{"compound": "Ca3Al2Hf2SiO12", "space_group": "I41/acd, #142", "method": "HSE", "atomic volume [Å3/atom]": 12.0}
{"compound": "SnGeTeSe", "space_group": "Pmc21, #26", "method": "optB86b-vdW", "atomic volume [Å3/atom]": 27.4}
{"compound": "Ni2Cu2Zn3Sn", "space_group": "R-3m, #166", "method": "HSE", "atomic volume [Å3/atom]": 13.3}
{"compound": "Ti5CuAl4", "space_group": "P4/m", "system": "no spin", "method": "r²SCAN", "atomic volume [Å3/atom]": 15.6}
{"compound": "Co2AlB2", "space_group": "C2/m, #12", "method": "r²SCAN", "atomic volume [Å3/atom]": 8.7}
{"compound": "Mn4AuB4", "space_group": "Immm", "method": "GGA-PBEsol", "atomic volume [Å3/atom]": 9.1}
{"compound": "La4Ir3", "space_group": "I-43d, #220", "method": "r2SCAN+rVV10", "atomic volume [Å3/atom]": 25.4}
{"compound": "Mg3TaN4", "space_group": "I4/mmm, #139", "method": "r²SCAN", "atomic volume [Å3/atom]": 10.3}
{"compound": "GeSb6", "space_group": "R-3m, #166", "method": "r2SCAN+rVV10", "atomic volume [Å3/atom]": 27.4}
{"compound": "TaPt2", "space_group": "Immm", "method": "r²SCAN", "atomic volume [Å3/atom]": 15.8, "measured": "TaPt2 (Cmcm): volume = 15.90 Å³/atom (diffraction)"}
{"compound": "CsTi5O8", "space_group": "Pm, #6", "method": "r²SCAN", "atomic volume [Å3/atom]": 13.0}
{"compound": "Tl2Pb2S3", "space_group": "R-3m, #166", "method": "r2SCAN+rVV10", "atomic volume [Å3/atom]": 27.7}
{"compound": "LiAlC", "space_group": "F-43m, #216", "method": "PBE0", "atomic volume [Å3/atom]": 9.7}
{"compound": "Hf11Ti35BeAl", "space_group": "Pm", "method": "r²SCAN", "atomic volume [Å3/atom]": 18.3}
{"compound": "Cd2Be3Se5", "space_group": "C2, #5", "method": "r2SCAN+rVV10", "atomic volume [Å3/atom]": 20.9}
{"compound": "Ba3Sc2O6", "space_group": "R-3c, #167", "method": "r²SCAN", "atomic volume [Å3/atom]": 16.1}
{"compound": "KSrBi(BO3)2", "space_group": "P21/m", "method": "r2SCAN+rVV10", "atomic volume [Å3/atom]": 13.6}
{"compound": "Cr22VReO72", "space_group": "Cm, #8", "method": "r2SCAN+rVV10", "atomic volume [Å3/atom]": 13.8}
{"compound": "Ca2RuCl6", "space_group": "C2/m, #12", "method": "r²SCAN", "atomic volume [Å3/atom]": 25.8}
{"compound": "LiMgZr2Pd2", "space_group": "P4mm", "method": "r²SCAN", "atomic volume [Å3/atom]": 17.9}
{"compound": "CuInZrS3", "space_group": "Cmcm, #63", "method": "r2SCAN+rVV10", "atomic volume [Å3/atom]": 20.6}
{"compound": "Ag2Hg2SiS5", "space_group": "P-4, #81", "method": "r²SCAN", "atomic volume [Å3/atom]": 23.1}
{"compound": "V5S8", "space_group": "C2/m, #12", "method": "r²SCAN", "atomic volume [Å3/atom]": 17.4}
{"compound": "ZrNiAs", "space_group": "P-6m2", "method": "OFR2", "atomic volume [Å3/atom]": 15.8}
{"compound": "PaV2Ge2C", "space_group": "P4/mmm, #123", "method": "r²SCAN", "atomic volume [Å3/atom]": 14.9}
{"compound": "orthorhombic perovskite CaHfO3", "system": "no spin", "method": "r²SCAN", "atomic volume [Å3/atom]": 12.7}
{"compound": "Si31P2Se32S31", "space_group": "P1, #1", "method": "vdW-DF3-opt2", "atomic volume [Å3/atom]": 24.4}
{"compound": "CoCrO3", "space_group": "R-3, #148", "method": "r2SCAN+U", "atomic volume [Å3/atom]": 9.1}
{"compound": "Hf2Ta2C3As", "space_group": "P63/mmc, #194", "method": "GGA-PBEsol", "atomic volume [Å3/atom]": 13.0}
{"compound": "Th2HgTe", "space_group": "Fm-3m, #225", "method": "r2SCAN+rVV10", "atomic volume [Å3/atom]": 28.1}
{"compound": "Na3Ge3TaSi2O14", "space_group": "P1, #1", "method": "r²SCAN", "atomic volume [Å3/atom]": 12.4}
{"compound": "KNaAgSeCl", "space_group": "Cmc21, #36", "method": "r2SCAN+rVV10", "atomic volume [Å3/atom]": 25.7}